C2H8CaN2O4Te2 [P21/c, no. 14], at p = 8 GPa
functional: HLE16
computed bandgap: 3.08 eV

Ti2Ag5 [I4/mmm, no. 139], +0.75% strain applied along the [100] axis
functional: DFT (PBEsol)
computed bandgap: 0.00 eV

Pd3InSn2 [P-6m2, no. 187], at p = 2 GPa
functional: HSE06 hybrid DFT
computed bandgap: 0.00 eV

CmPt2 [Fd-3m], -0.5% uniaxial strain along [111]
functional: DFT (PBEsol)
computed bandgap: 0.00 eV

LaIn2 [P6/mmm, no. 191]
functional: r2SCAN meta-GGA
computed bandgap: 0.00 eV

LuNi4Ga2Al [R-3m], +0.5% biaxial strain in the (10-10) plane
functional: HISS+SOC
computed bandgap: 0.00 eV

GeS2 [Fd-3m, no. 227]
functional: MS-PBEl
computed bandgap: 0.70 eV
expt.: GeS2 (amorphous): optical gap 3.07 eV (298 K, Tauc gap)

CuAl [Pm-3m, no. 221], fixed NiAl cell
functional: rSCAN
computed bandgap: 0.00 eV
expt.: unstrained CuAl (C2/m): band gap 0 eV (metallic, no gap)

LaHgGa [P63/mmc, no. 194]
functional: OFR2
computed bandgap: 0.00 eV

rutile MgF2 [P42/mnm], -3% biaxial strain in the (001) plane
functional: HSE06@PBE
computed bandgap: 9.65 eV
expt.: unstrained MgF2 (P42/mnm): band gap 12.4 eV (reflectance)

V2Zr2Se7Te [Pm, no. 6], fixed Hf2Zr2Se7Te cell
functional: rev-vdW-DF2
computed bandgap: 0.00 eV

SrLa2SnO6 [R3, no. 146], (0001) biaxial strain, ε = +2%
functional: DD-PBE0
computed bandgap: 5.46 eV

TlPtF3 [Pm-3m]
functional: HSE06 hybrid DFT
computed bandgap: 0.00 eV

CaSi2 [P42/mnm, no. 136]
functional: WC
computed bandgap: 0.00 eV
expt.: CaSi2 (6-layer polytype, R-3m): band gap 0 eV (metallic, no gap)

LuSiO [R-3m, no. 166], +1.12% shear, axes [11-20] and [1-100]
functional: r2SCAN meta-GGA
computed bandgap: 0.85 eV

LuHI2 [P63/mmc, no. 194], -0.8% strain applied along the [11-20] axis
functional: rev-vdW-DF2
computed bandgap: 2.70 eV

PbHg2ZnTe4 [I-4, no. 82]
functional: sX-LDA
computed bandgap: 0.81 eV

Cd4Sb2S [I4/mmm]
functional: AM05
computed bandgap: 0.00 eV

Ag2Se [Cmcm, no. 63], fixed Ag2S cell
functional: r2SCAN meta-GGA
computed bandgap: 1.16 eV
expt.: unstrained Ag2Se (P212121): band gap 0.2 eV (polycrystal)

MgZn2Cl6 [C2/m, no. 12]
functional: HSE06 hybrid DFT
computed bandgap: 5.94 eV

Ni3InSnS2 [R-3m], +1.5% biaxial strain in the (0001) plane
functional: HISS
computed bandgap: 0.00 eV

SrMnRhAs2 [F222, no. 22]
functional: PBEsol+DMFT
computed bandgap: 0.00 eV

Pb2Ti4O9F2 [C2/m, no. 12]
functional: PBE0
computed bandgap: 4.48 eV
expt.: band gap 3.0 eV (powder, UV-visible diffuse reflectance)

Cd4MgSe5 [I-4, no. 82]
functional: HSE06 hybrid DFT
computed bandgap: 1.90 eV